{"formula": "TmFe₂In", "sg": "Fm3̄m", "xc": "PBE+U", "mean atomic volume [Å³/atom]": 17.4}
{"formula": "BaPbTi₂O₆", "sg": "Pmm2", "xc": "LAK", "calculated electronic band gap [eV]": 2.70}
{"formula": "Ba₂SnTiO₆", "sg": "P4/mmm", "case": "under biaxial strain of -0.8% in the (001) plane", "xc": "PET-OMAD-S (machine-learned potential)", "E(ε) − E(0) [meV/atom]": 1.730, "average in-plane normal stress (+ tensile, − compressive) [GPa]": -2.648}
{"formula": "HfGeO₄", "sg": "Cmmm", "xc": "hybrid DFT (HSE06)", "calculated electronic band gap [eV]": 3.19}
{"formula": "TaGeSi", "sg": "I4mm", "xc": "DFT (r2SCAN)", "enthalpy of formation [eV/atom]": -0.24}
{"formula": "PdTaNbS₆", "case": "ultrathin sheet, in-plane strain: +2%, biaxial", "xc": "AM05", "E_vac − E_F [eV]": 5.53}
{"formula": "CdHgTe₂", "sg": "R3m", "xc": "DFT (r2SCAN)", "remark": "without LO-TO splitting", "ω_max(Γ) [cm^-1]": 140}
{"formula": "SnGeSb₂Te₅", "sg": "Cm", "xc": "DFT (PBE)", "mean atomic volume [Å³/atom]": 33.2}
{"formula": "Sn3Si3N8", "sg": "Pm", "xc": "PET-OMat-S (machine-learned potential)", "G_VRH [GPa]": 56.86, "Young's modulus (Voigt–Reuss–Hill average) [GPa]": 149.1, "polycrystalline Poisson's ratio ν (Hill average)": 0.311, "empirically predicted hardness H_V [GPa]": 8.586, "v_L (polycrystal) [km/s]": 6.560, "S-wave velocity of the polycrystalline material [km/s]": 3.433}
{"formula": "CaMg₂Fe₂Ga", "sg": "P2₁/m", "xc": "DFT (PBE)", "mean atomic volume [Å³/atom]": 19.3}
{"formula": "CdGeNSb", "sg": "P3m1", "xc": "DFT (PBEsol)", "softest optical mode frequency at q = 0 (negative if unstable) [cm^-1]": 57.59}
{"formula": "Ga₂AlAs₃", "sg": "Cm", "case": "ordered Cm structure with 50% unlike-atom pairs", "xc": "GFN1-xTB (tight binding)", "bulk elastic modulus [GPa]": 59}
{"formula": "WMoSe4", "sg": "P21/m", "case": "+2.4% uniaxial strain along [100], other dimensions held", "xc": "PBE+D3(BJ)", "E(ε) − E(0) [meV/atom]": 6.960, "σ (uniaxial, tension positive) [GPa]": 4.566}
{"formula": "Ta₃NbO₁₀", "sg": "Pm", "xc": "PBE+U", "m_e* [m₀]": 0.58}
{"formula": "Ba₃O₂Te", "sg": "I4/mmm", "xc": "DFT (PBEsol)", "softest optical mode frequency at q = 0 (negative if unstable) [cm^-1]": -141.7}
{"formula": "InAl", "sg": "Cmmm", "xc": "DFT (r2SCAN)", "remark": "doubtful: it includes the strain energy of another functional's geometry", "enthalpy of formation [eV/atom]": 0.25}
{"formula": "bcc Fe", "sg": "Im-3m", "xc": "DFT (PBEsol)", "mean atomic volume [Å³/atom]": 10.9, "observed": "volume 11.73 Å³/atom (diffraction)"}
{"formula": "2H-SiC", "sg": "P63mc", "case": "at 15 GPa", "xc": "GFN1-xTB (tight binding)", "mean atomic volume [Å³/atom]": 10.6, "observed": "SiC (P63mc) at ambient pressure: volume 10.34 Å³/atom (diffraction)"}
{"formula": "Ca3Ni4Ge4", "sg": "I-43m", "xc": "DFT (PBE)", "largest local magnetic moment (spin contribution) [Bohr magnetons]": 0.000}
{"formula": "Bi₂AsPO₈", "sg": "C2", "case": "in the unit cell of Au₂AsPO₈", "xc": "DFT (r2SCAN)", "calculated electronic band gap [eV]": 3.93}
{"formula": "Hf6TaC7", "sg": "R-3m", "xc": "DFT (r2SCAN)", "near-Fermi-level density of states (DOS, window half-width ≈ 0.4 eV) [states/eV per atom]": 0.165}
{"formula": "Zr2FeB2", "sg": "P4/mbm", "case": "+2.4% shear strain between [001] and [100]", "xc": "MACE-MPA-0 (machine-learned potential)", "E(ε) − E(0) [meV/atom]": 2.546, "τ_shear [GPa]": 2.704}
{"formula": "Ge₂Bi₂Te₅", "sg": "R3m", "xc": "rev-vdW-DF2", "lattice parameter a [Å]": 4.287, "length of lattice vector c [Å]": 54.01, "density [g/cc]": 6.961, "mean nearest-neighbour (NN) spacing [Å]": 2.990, "observed": "Ge2Bi2Te5 (trigonal, P-3m1): density 7.17 g/cm³ (293 K, from X-ray cell)"}
{"formula": "Zn₂TeS", "sg": "P4̄m2", "xc": "BLYP", "mean atomic volume [Å³/atom]": 26.2}